DFT results

With DFT-r2SCAN, we obtain for Ti5GeSi2 [Cmcm] a V/N of 15.6 Å3/atom.
With r2SCAN+rVV10, we obtain for tetragonal ZnCd4S5 [I-4m2, tetragonal] a V/N of 23.8 Å3/atom.
Calculations on orthorhombic CoSc4Ge8 [Pmm2, orthorhombic] with DFT-PBEsol yield a V/N of 17.2 Å3/atom.
When MoNiBa2O6 (Fm-3m) is measured, the volume is 13.03 Å³/atom (diffraction). Calculations on double perovskite MoNiBa2O6 [Fm-3m, cubic] with r2SCAN+U+rVV10 yield a V/N of 13.0 Å3/atom.
With r2SCANh, we obtain for PbCu16Si7Se16S8 [Pm] a V/N of 19.9 Å3/atom.
Calculations on trigonal ZnMg2As2 [P3m1, trigonal] with DFT-r2SCAN yield a V/N of 20.0 Å3/atom.
With DFT-r2SCAN, we obtain for hexagonal AuLaO2 [P63/mmc, hexagonal] a V/N of 19.4 Å3/atom.
With DFT-r2SCAN, we obtain for tetragonal CoV2 [I4/mmm, tetragonal] a V/N of 12.4 Å3/atom.
With DFT-r2SCAN, we obtain for orthorhombic ZnNi3Pr4 [Pmm2, orthorhombic] a V/N of 23.3 Å3/atom.
With DFT-r2SCAN, we obtain for Ti8Os8P8H [Pm] (no spin) a V/N of 13.4 Å3/atom.
Calculations on orthorhombic AuNa3Ge4 [Pmmn, orthorhombic] with DFT-r2SCAN yield a V/N of 24.1 Å3/atom.
Calculations on monoclinic Nb3BaO7N [Cm, monoclinic] with DFT-HSE06 yield a V/N of 14.8 Å3/atom.
With DFT-r2SCAN, we obtain for orthorhombic Pd2S3 [Pmmn, orthorhombic] a V/N of 22.4 Å3/atom.
When SrGa4O7 (C2/c) is measured, the volume is 14.11 Å³/atom (diffraction). Calculations on SrGa4O7 [C2/c] with DFT-HSE06 yield a V/N of 14.3 Å3/atom.
With DFT-r2SCAN, we obtain for Co14Cu [P42/mnm] a V/N of 10.9 Å3/atom.
With DFT-r2SCAN, we obtain for tetragonal GaCrV6 [I4/mmm, tetragonal] a V/N of 13.0 Å3/atom.
Experiment gives W2MnB2 (P4/mbm) a volume of 10.58 Å³/atom (diffraction). Calculations on W2MnB2 [P4/mbm] with DFT-r2SCAN yield a V/N of 10.6 Å3/atom.
With DFT-r2SCAN, we obtain for Lu2Co12P7 [P-6] a V/N of 11.6 Å3/atom.
Calculations on CuC4NH3I [P-1] with DFT-r2SCAN yield a V/N of 13.5 Å3/atom.
In the lab, CsO2 (I4/mmm) shows a volume of 24.55 Å³/atom (diffraction). Calculations on CsO2 [C2/m] with DFT-r2SCAN yield a V/N of 23.5 Å3/atom.
Calculations on hexagonal TaY3O4Br6 [P63/m, hexagonal] (spin-restricted) with r2SCAN+rVV10 yield a V/N of 21.8 Å3/atom.
With DFT-HSE06, we obtain for Zn7Ni8CrO16 [C2/m] a V/N of 9.5 Å3/atom.
Experiment gives Ag3Sn2Ge3P6 (I-43m) a volume of 20.26 Å³/atom (diffraction). Calculations on Ag3Sn2Ge3P6 [I-43m] with DFT-r2SCAN yield a V/N of 20.9 Å3/atom.
Calculations on triclinic Ga8Ag8Te7SeS8 [P1, triclinic] with HSEsol yield a V/N of 24.7 Å3/atom.